{"compound": "Pb3SnTi2O9", "space_group": "P4mm", "method": "DFT-PBEsol", "volume [Å3/atom]": 13}
{"compound": "Ru4Ge3Si", "space_group": "R3", "system": "-2% biaxial strain in the (0001) plane", "method": "PET-OMat-S+D3(BJ) (machine-learned potential)", "volume [Å3/atom]": 13}
{"compound": "SrSnZr2O6", "space_group": "P4/mmm", "method": "SevenNet-0 (machine-learned potential)", "volume [Å3/atom]": 15}
{"compound": "SrTiGeO5", "space_group": "P21/c", "system": "biaxially strained by +2.4% in the (001) plane", "method": "DFT-PBEsol", "volume [Å3/atom]": 13, "measured": "unstrained SrTiGeO5 (P21/c): volume = 12.75 Å³/atom (diffraction)"}
{"compound": "Fe3Co2Ni", "space_group": "Cmmm", "system": "+0.75% biaxial strain in the (010) plane", "method": "DFT-PBE", "volume [Å3/atom]": 12}
{"compound": "WS2", "space_group": "P63/mmc", "system": "+2% uniaxial strain along [11-20]", "method": "GFN1-xTB (tight binding)", "volume [Å3/atom]": 17, "measured": "unstrained WS2 (P63/mmc): volume = 17.68 Å³/atom (diffraction)"}
{"compound": "Ge-IV", "system": "pressure: 3 GPa", "method": "DFT-PBEsol", "volume [Å3/atom]": 20, "measured": "Ge (Fd-3m) at ambient pressure: volume = 22.63 Å³/atom (diffraction)"}
{"compound": "MoPtNi", "space_group": "Imm2", "system": "under uniaxial strain of -2% in the [001] direction", "method": "DFT-PBEsol", "volume [Å3/atom]": 13}
{"compound": "CaRuO3", "space_group": "I4/mcm", "method": "SevenNet-l3i5 (machine-learned potential)", "volume [Å3/atom]": 12, "measured": "CaRuO3 (Pnma): volume = 11.29 Å³/atom (diffraction)"}
{"compound": "Hg2SSe", "space_group": "P3m1", "method": "revPBE", "volume [Å3/atom]": 30}
{"compound": "B2 RuSi", "method": "BLYP", "volume [Å3/atom]": 13}
{"compound": "VNbO4", "space_group": "Pmmm", "system": "+0.5% biaxial strain in the (001) plane", "method": "DFT-PBE", "volume [Å3/atom]": 11}